Simulation summary

CsAlSiO$_{4}$ in #33; HSE; volume 16.6 Å³ per atom [measured: volume = 16.22 Å³/atom (diffraction)]
CaB$_{2}$C$_{6}$ in #42; r²SCAN; electronic permittivity by r2SCAN 10.19